DFT results

YMo2SbO9 (C2/c, No. 15)
functional: HSE06
computed band gap: 4.23 eV

Ca7(CN2)3F8 (P21/m, No. 11)
functional: r2SCANh
computed band gap: 4.82 eV

PbBi4Nb2O11Te (Pmc21, No. 26)
functional: r²SCAN
computed band gap: 0.73 eV

LaScSiO (P4/nmm, No. 129)
functional: HSE06
computed band gap: 0.52 eV

ZnAlON (R3m, No. 160)
functional: r²SCAN
computed band gap: 2.70 eV

RbBiO2 (Pbcn)
functional: DD-RSH-CAM with spin-orbit coupling
computed band gap: 4.72 eV

CsBaCrN3 (Cmce, No. 64)
functional: HSE06
computed band gap: 1.63 eV

SnS (Ama2, No. 40)
functional: HSE06
computed band gap: 0.69 eV
experiment: SnS (alpha-SnS, orthorhombic Pnma): band gap = 1.05 eV

Ba6SrBi3F8 (P4/mmm, No. 123)
functional: r2SCAN+rVV10
remark: without spin-orbit coupling
computed band gap: 0.21 eV

Si3C2S2 (P-4m2, No. 115)
functional: HSE06
computed band gap: 1.06 eV

α-Bi2O2(SeO3) (Aem2)
functional: HSE06
computed band gap: 4.06 eV

TmZr6N8 (Fm-3m, No. 225)
functional: r²SCAN
remark: 4f levels left out
computed band gap: 0.00 eV